Computed values

tetragonal AlFe3Nb2 in P4/mmm, tetragonal
functional: MGGAC
density of states within about 0.2 eV of the Fermi level: 0.452 states/eV per atom
spin polarisation near the Fermi level: 47.12 %
largest spin moment on one atom: 1.721 μB

zinc-blende magnesium selenide, +3.38% shear, axes [001] and [110]
functional: HSE06+BSE
refractive index at 589 nm with excitons: 2.462
measured: unstrained MgSe (rock salt, Fm-3m): refractive index = 2.44 (at 589 nm)

orthorhombic CoLi4N2 in Immm, orthorhombic
functional: DFT-HSE06
elastic Debye temperature: 512.9 K

tetragonal germanium telluride in I4/mmm, tetragonal
functional: DFT (LDA)
volume: 25.4 Å³/atom
measured: GeTe (Fm-3m): volume = 27.16 Å³/atom (diffraction)

trigonal ordered YAs0.5Sb0.5 in P3m1, trigonal
functional: r²SCAN+rVV10
remark: doubtful: it includes the strain energy of another functional's geometry
formation energy: -1.55 eV/atom

triclinic O11Sc2Si4 in P-1, triclinic
functional: r²SCAN+D3(BJ)
longest distance from Sc to its first shell of neighbours: 2.086 Å

rhombohedral HHfITe in R3m, rhombohedral
functional: SOGGA11
calculated band gap: 1.70 eV

tetragonal Na2O6RuSc in P4/mmm, tetragonal, ordered P4/mmm structure with 33% unlike-atom pairs
functional: PBEsol+DMFT
largest lasting moment of a d shell in the paramagnet: 0.635 μB
largest instantaneous moment of a d shell: 1.746 μB
mass enhancement of the quasiparticles: 1.271